Simulation summary

| Compound | Space group | System | expt. | Theory | Remark | Result |
|---|---|---|---|---|---|---|
| Fe1 Ni1 Zr4 | I422, No. 97 | Co incorporated on the Fe sublattice, 1 of 4 replaced | - | DFT (r2SCAN) | - | density of states within about 0.4 eV of the Fermi energy 1.073 states/eV per atom |
| Mn1 Pt2 Zr1 | - | (100)-oriented film, approx. thickness 8 Å, Co instead of the outermost Mn | - | PBEsol+DMFT | - | calculated electronic band gap 0.00 eV |
| UAsTe | P4/nmm | - | a = 4.167, c = 8.764 Å (diffraction) | DFT-PBEsol | - | lattice parameter a 4.071 Å; c lattice constant 8.656 Å |
| As2 Ga3 In2 Sb3(1 0 0) surface | Imm2, No. 44 | 4.3 Å thick | - | PET-OMAD-S+D3(BJ) (machine-learned potential) | - | surface formation energy 0.67 J/m2 |
| Rb₂O (rubidium oxide) | R3̄m, No. 166 | (112̄0) surface plane, 4.2 Å thick | - | DFT-PBEsol | doubtful: the cells may differ in a second way, such as a distortion that only some of them made, so their differences needn't come from the stated change | VBM depth below vacuum 1.90 eV |
| Al6 Cu1 Ru3(0 1 0) surface | Amm2, No. 38 | 8.7 Å thick | - | r²SCAN+D3(BJ)-ATM | - | density of states within about 0.2 eV of the Fermi energy 0.382 states/eV per atom |
| Co1 O8 Sr4 Ti1 | Cmmm, No. 65 | neutral vacancy on the O sublattice (next to 1 Co), 28-atom supercell, referenced to the pure elements | - | hybrid DFT (HSE06) | doubtful: the run may have ended in a false, metastable or unconverged electronic or spin state | energy of formation 1.04 eV |
| Cd1 Hg1 Te3 Zn1 | P3m1, No. 156 | neutral vacancy on the Te sublattice (site 6 of 6), 36-atom supercell, referenced to the pure elements | - | hybrid DFT (HSE06) | - | energy of formation 2.58 eV |
| Al3 Cu1 Pt4(1 0 0) surface | Fmmm, No. 69 | 7.9 Å thick | - | DFT (r2SCAN) | - | density of states within about 0.2 eV of the Fermi energy 0.307 states/eV per atom |
| Pt4Pd4Bi | I4/mmm | (110) surface, 12.0 Å film | - | HISS | - | work function Φ 5.46 eV |
| Hf1 In1 Pt1 Rh1(1 0 0) surface | I4̄m2, No. 119 | 6.3 Å thick | - | DFT-PBEsol | - | surface formation energy 1.88 J/m2 |
| W2NiIr3Co2 | Pm | - | - | v2-sregTM | - | density of states within about 0.4 eV of the Fermi energy 0.759 states/eV per atom |
| Au1 La2 Rh3 Sb4 | C222, No. 21 | Ca incorporated on the La sublattice, 1 of 6 replaced | - | DFT (r2SCAN) | - | lattice parameter a 6.539 Å; cell length b 6.553 Å; c lattice constant 10.44 Å; mean dopant-site bond length (CN = 18) 3.552 Å; relative change in mean atomic volume -0.210 % |
| Mg₂Si (magnesium silicide) | Fm3̄m, No. 225 | - | refractive index = 4 (at 550 nm, approximate value) | SCAN | - | absorption edge at α = 10 μm⁻¹ 2.405 eV; reflectance at 589 nm 44.02 %; real refractive index (589 nm) 4.943; extinction coefficient k at 589 nm 0.033; extinction coefficient k at 193 nm 2.210 |
| Hg3 S1 Te2(1 0 0) surface | Imm2, No. 44 | 8.9 Å thick | - | DFT (LDA) | - | surface formation energy 0.25 J/m2 |
| Ag3 Ge1 S4(1 1 0) surface | Pmn2₁, No. 31 | 10.2 Å thick | - | DFT (r2SCAN) | - | surface formation energy 0.20 J/m2 |
| Co2 Fe3 Mn3 Ni4 | P4mm, No. 99 | Pt incorporated on the Ni sublattice (site 1 of 4), 12.5% Pt doping | - | DFT-PBEsol | - | lattice parameter a 2.456 Å; c lattice constant 21.26 Å; mean dopant-site bond length (CN = 12) 2.537 Å; relative change in mean atomic volume 2.065 % |
| Hf2 N4 Nb1 V1 | Cm, No. 8 | - | - | PET-OMat-S (machine-learned potential) | - | bulk modulus B 233 GPa |
| Bi1 Cr1 F6 | R3̄, No. 148 | - | - | PBEsol+DMFT | - | maximum dynamically screened moment of a d shell in the paramagnetic state 2.941 μB; largest instantaneous d-electron local moment 3.023 μB |
| Se4 V1 Zr1 | P2/m, No. 10 | nanosheet, 2 monolayers | - | DFT (LDA) | - | work function Φ 5.70 eV |
| Ga1 Rh2 V1(1 0 0) surface | I4/mmm, No. 139 | 5.9 Å thick | - | hybrid DFT (HSE06) | - | magnetization M 0.36 μB/atom |
| Ba₂SiO₄ (barium orthosilicate) | P2₁/m, No. 11 | (0 1 0) surface plane, 14.2 Å thick | - | hybrid DFT (HSE06) | - | CBM depth below vacuum 1.44 eV |
| Bi1 Os1 Se1(0 1 0) surface | P2₁/c, No. 14 | 6.4 Å thick | - | HISS | - | calculated electronic band gap 0.78 eV |
| ZrTe₂ (zirconium ditelluride) | C2/m, No. 12 | (0 1 0) surface plane, 3.9 Å thick | - | hybrid DFT (HSE06) | doubtful: this k-mesh is coarse for a metal | VBM depth below vacuum 5.37 eV |